With PBEsol, we obtain for Fe$_6$Co$_5$Ni (Pmmm, no. 47) an a of 2.798 Å, a lattice parameter b of 5.610 Å and a c lattice constant of 8.398 Å. With LDA, we obtain for a (010) thin film of Ag$_2$InSn (about 10 Å thick (on the ordered crystal's own axes)) a work function Φ of 4.45 eV. Calculations on a Sb substitutional on Ta in TaNbN (P31m, no. 157) (11.1% Sb) with LAK yield a N(E) within ~0.4 eV of E$_F$ of 0.362 states/eV per atom. With r²SCAN, we obtain for Lu substituting for La in La2BiO2 (I4/mmm) (10% Lu) a N(E) within ~0.4 eV of E$_F$ of 0.167 states/eV per atom. As measured, GaAs (F-43m) has a = 5.653 Å (zincblende, 300 K). Calculations on ZB GaAs with PBE yield an a of 5.768 Å. Calculations on SrCuMnAs2 (I-4m2) with SevenNet-l3i5 (machine-learned potential) (remark: doubtful: it relaxed to a cell whose proportions differ from the given one's by over 8%) yield a compression modulus of 49 GPa. With PET-OMat-S (machine-learned potential), we obtain for a Ca substitutional on K in ordered KTa$_{0.5}$Nb$_{0.5}$O$_3$ (Fm$\bar{3}$m, no. 225) (1 in 8) (remark: doubtful: the cell's symmetry or starting geometry may have kept it from a lower structure) a substitution energy of -2.08 eV. Calculations on AgPd$_2$AuSn$_2$(10$\bar{1}$0) surface (P$\bar{3}$m1, no. 164) (4.0 Å film) with PBEsol yield a work function Φ of 4.43 eV. Calculations on a freestanding sheet of InSbTe$_2$Se with HSE06 (remark: doubtful: it includes the strain energy of another functional's geometry) yield a mixing enthalpy ΔH$_{mix}$ with respect to InSbTe$_3$ and InSbSe$_3$ in the same 2D structure of 30.70 meV/atom. With MACE-MPA-0 (machine-learned potential), we obtain for Bi$_2$RuFeO$_6$ (R3, no. 146) a volume per atom of 13.0 Å³ per atom. With LDA, we obtain for a Mn substitutional on Mo in MoSi$_2$ (Fmmm, no. 69) (under +0.75% of biaxial strain in the (110) plane, 1 in 9) a N(E) within ~0.4 eV of E$_F$ of 0.203 states/eV per atom, an electron spin polarization in an energy window around E$_F$ of 6.76 %, a total magnetization of the cell of 0.345 μB and a largest atomic spin magnetic moment of 0.293 μB. Calculations on ordered ZnS$_{0.5}$Se$_{0.5}$ (P3m1, no. 156) with PBEsol yield an a of 3.876 Å, a c lattice constant of 6.372 Å, a density of 4.842 g cm⁻³, a nearest-neighbor distance averaged over all atoms of 2.349 Å and a shortest interatomic distance d$_{min}$ of 2.319 Å. Calculations on a neutral Si monovacancy (site 4 of 8) in GeSi$_8$C$_3$ (Cm, no. 8) (36-atom cell, from the pure elements) with SCAN (remark: doubtful: it includes the strain energy of another functional's geometry) yield a formation energy E$_f$ of 0.67 eV. Calculations on ordered Cd$_{0.25}$Hg$_{0.5}$Zn$_{0.25}$S(010) surface (Cm, no. 8) (6.2 Å film) with PBE yield a nearest-neighbor distance averaged over all atoms of 2.421 Å, a film thickness measured between the outermost atomic centers of 4.560 Å and a shortest interatomic distance d$_{min}$ of 2.283 Å. Calculations on MoReNi$_4$ (C2/m, no. 12) with PET-OMat-S (machine-learned potential) yield a formation energy of -0.06 eV/atom. Calculations on c-Si(111) surface (15.8 Å film, hydrogen-capped) with r²SCAN (remark: doubtful: it includes the strain energy of another functional's geometry) yield a surface energy referenced to the bulk and molecular H$_2$ of 0.127 J/m². With MACE-MPA-0 (machine-learned potential), we obtain for Al8C4SO3 (R3m) (remark: doubtful: it relaxed to a cell whose proportions differ from the given one's by over 8%) an elastic tensor component C$_{44}$ of 19.59 GPa, a maximum zone-centre vibrational frequency of the computational cell of 821.4 cm⁻¹, an enthalpy of mixing ΔH$_{mix}$ from the R3m end members Al$_2$CO and Al$_2$CS of 13.83 meV/atom, a VRH Poisson's ratio of 0.269, a polycrystalline P-wave velocity of 6.878 km s⁻¹ and a polycrystalline shear wave velocity of 3.867 km s⁻¹. Experimentally, Ag (Fm-3m) has a mean surface energy of 1.13 J/m². Calculations on Ag(0001) surface (R$\bar{3}$m, no. 166) (21.8 Å film) with SCC-DFTB (tight binding) yield a γ$_{surf}$ of 1.10 J/m². Measurements on Na3AlP2 (Ibam) find a = 6.764, b = 13.176 Å (diffraction, on the paper's own axes). Calculations on Na$_3$AlP$_2$ (Ibam, no. 72) with r²SCAN yield an a of 6.743 Å, a lattice parameter b of 13.17 Å and a c lattice constant of 5.988 Å. Calculations on a freestanding sheet of ScInSe$_3$ (P3m1, no. 156) (1 layer) with LDA (remark: doubtful) yield an ionization potential of 4.73 eV. With r²SCAN, we obtain for Zr$_2$AlC MAX phase a N(E) within ~0.4 eV of E$_F$ of 0.342 states/eV per atom. With PET-OMat-S (machine-learned potential), we obtain for rock-salt ZrN(001) surface (9.2 Å film) a γ$_{surf}$ of 1.16 J/m². With WC, we obtain for a Cu substitutional on Pd in PdCoO$_2$ delafossite (25% Cu) a N(E) within ~0.4 eV of E$_F$ of 0.326 states/eV per atom. Calculations on CoNiSi$_2$(001) surface (P2$_1$, no. 4) (8.9 Å film) with PBE yield a γ$_{surf}$ of 1.25 J/m². With PBEsol, we obtain for cubic SrF$_2$(111) surface (6.6 Å film) a CBM depth below vacuum of 1.30 eV. With WC, we obtain for gamma-TiCu (P4/nmm, no. 129) a N(E) within ~0.2 eV of E$_F$ of 0.604 states/eV per atom and a mean magnitude of the group velocity on the Fermi surface of 3.910 10⁵ m/s. In the lab, Ti (P63/mmc) shows a vacancy formation energy of 1.27 eV. Calculations on a neutral single vacancy in Ti (Fm$\bar{3}$m, no. 225) (27-atom cell, from the pure elements) with GFN1-xTB (tight binding) yield a formation energy E$_f$ of 0.69 eV. Calculations on GaAlS$_3$ (Cm, no. 8) with HSE06@PBE yield a theoretical E$_g$ of 2.22 eV. With PBEsol, we obtain for a (10$\bar{1}$0) thin film of FeSe (about 10 Å thick) a net spin moment of 0.99 μ_B/atom. Calculations on a freestanding sheet of ordered InTe$_{0.5}$Se$_{0.5}$ (R3m, no. 160) (2 layers) with PBE+D3(BJ) (remark: doubtful) yield an ionization potential of 5.06 eV. Calculations on Sn$_3$Ge$_2$Si$_4$C$_3$ (Cm, no. 8) with SCAN yield a N(E) within ~0.4 eV of E$_F$ of 0.167 states/eV per atom. With r²SCAN, we obtain for MoAl$_5$ (P6$_3$22, no. 182) a formation energy of -0.27 eV/atom.